DFT results

CdZn2SSe2 (P3m1), at p = 1 GPa | PBEsol (remark: without LO-TO splitting) | top zone-centre optical mode 317 cm⁻¹
PbSiAsSb (R3m) | rev-vdW-DF2 (remark: without LO-TO splitting) | top zone-centre optical mode 415 cm⁻¹
B3 zinc oxide | rigid-ion Morse (force field) (remark: without LO-TO splitting) | top zone-centre optical mode 472 cm⁻¹; vs lab value: ZnO (P63mc): highest zone-centre phonon = 552 cm⁻¹ (the silent B1 mode, at 10 K, by inelastic neutron scattering, on a single crystal)
ordered Ga0.75Al0.25N (P3m1), (0001) plane strained biaxially by +3% | r2SCAN (remark: without LO-TO splitting) | top zone-centre optical mode 756 cm⁻¹
ordered In0.4Ga0.6As (R3m) | GFN1-xTB (tight binding) (remark: without LO-TO splitting) | top zone-centre optical mode 259 cm⁻¹; vs lab value: In0.4Ga0.6As (alloy, F-43m): highest zone-centre phonon = 260 cm⁻¹ (far-infrared reflectivity)
wurtzite CdSe (P63mc) | PW91 (remark: without LO-TO splitting) | top zone-centre optical mode 176 cm⁻¹
magnesium arsenide (Pn-3m), (001) plane strained biaxially by +1.6% | PET-OMat-S+D3(BJ) (machine-learned potential) (remark: without LO-TO splitting) | top zone-centre optical mode 360 cm⁻¹
YSeH (P-6m2), +2.4% uniaxial strain along [11-20] | LDA (remark: without LO-TO splitting) | top zone-centre optical mode 1132 cm⁻¹
CaZnO2 (Cmmm) | rigid-ion Morse (force field) (remark: without LO-TO splitting) | top zone-centre optical mode 674 cm⁻¹
MgS (P63mc), +2% biaxial strain in the (0001) plane, other dimensions held | PBEsol (remark: without LO-TO splitting) | top zone-centre optical mode 398 cm⁻¹; vs lab value: unstrained MgS (Fm-3m): highest zone-centre phonon = 240 cm⁻¹ (infrared spectroscopy)
zirconium germanate (Cmmm) | SevenNet-0 (machine-learned potential) (remark: without LO-TO splitting) | top zone-centre optical mode 750 cm⁻¹; vs lab value: ZrGeO4 (I41/a): highest zone-centre phonon = 802 cm⁻¹ (powder, Raman spectroscopy)
CoAl3 (Pm-3m), [111] axis strained uniaxially by +3% | PBEsol (remark: without LO-TO splitting) | top zone-centre optical mode 425 cm⁻¹
PbZn5STe5 (P3m1) | PET-MAD-S 1.6 (machine-learned potential) (remark: without LO-TO splitting) | top zone-centre optical mode 283 cm⁻¹
HfMo2N3 (P-3m1) | PET-OMAD-S (machine-learned potential) (remark: without LO-TO splitting) | top zone-centre optical mode 605 cm⁻¹
TaPtS4, 2D form, biaxially strained in plane by +4.5% | PET-MAD-S 1.6 (machine-learned potential) (remark: without LO-TO splitting) | top zone-centre optical mode 327 cm⁻¹
K2NaGaAs2 (Ibam), (001) plane strained biaxially by -1% | PBEsol (remark: without LO-TO splitting) | top zone-centre optical mode 227 cm⁻¹